Simulation summary

OFR2 run on FeCo₂Ga₄ in I4/mmm, (001) biaxial strain, ε = +2.4% (remark: doubtful) finished: density of states within about 0.2 eV of the Fermi energy = 0.448 states/eV per atom, maximum site-projected spin moment = 1.249 μ_B
PET-OMat-S (machine-learned potential) run on Pb2Ti4O9F2 in C2/m finished: volume per atom = 12.9 Å³/atom
DFT (r2SCAN) run on tetragonal AgInSe₂, uniaxially strained by +1.6% along [001] finished: volume per atom = 28.1 Å³/atom [experiment: unstrained AgInSe2 (I-42d): volume = 27.27 Å³/atom (diffraction)]
vdW-DF2 run on TaMoCN in P3m1, P3m1 ordering, 6% unlike pairs finished: computed band gap = 0.00 eV
LAK run on Y₂HfIr₃ in P4/mmm finished: density of states within about 0.2 eV of the Fermi energy = 0.362 states/eV per atom
optPBE-vdW run on Hf₃NbO₈ in Cmmm, uniaxially strained by +3% along [010] finished: density of states within about 0.4 eV of the Fermi energy = 0.410 states/eV per atom
DFT (PBEsol) run on PdSn₃ in Cmce finished: computed band gap = 0.00 eV
DFT (r2SCAN) run on Sc₆Zn₆SnPb₂ in C2/m, at 6 GPa finished: distance from zinc to the furthest atom in its first coordination sphere = 2.868 angstrom, ΔV/V0 = -6.501 %
rev-vdW-DF2 run on YLuAl₂O₆ in P4/mmm (remark: doubtful: it includes the strain energy of another functional's geometry) finished: heat of formation = -3.41 eV per atom
DFT (r2SCAN) run on AuRh₇ in Fm-3m, uniaxially strained by -1.2% along [110] finished: theoretical density = 13.51 g/cm3, average nearest-neighbour interatomic distance = 2.684 angstrom, shortest Rh–X distance (X in the first shell) = 2.684 angstrom, distance from rhodium to the furthest atom in its first coordination sphere = 2.720 angstrom, mean strain normal to the load axis = 0.341 %
hybrid DFT (HSE06) run on La3Rh2CdGa2 in Amm2, on the lattice of La3Rh2InGa2 finished: density of states within about 0.2 eV of the Fermi energy = 0.598 states/eV per atom
DFT (PBEsol) run on AuAlTiSe₄ in I-4, at the lattice parameters of AgAlTiSe₄ finished: strong-absorption onset (α = 10 μm⁻¹) = 1.327 eV, reflectance R at λ = 589 nm = 41.27 %, optical constant n at 589 nm = 3.390, Im(ñ) at 589 nm = 1.954, optical constant n at 193 nm = 1.924, Im(ñ) at 193 nm = 1.516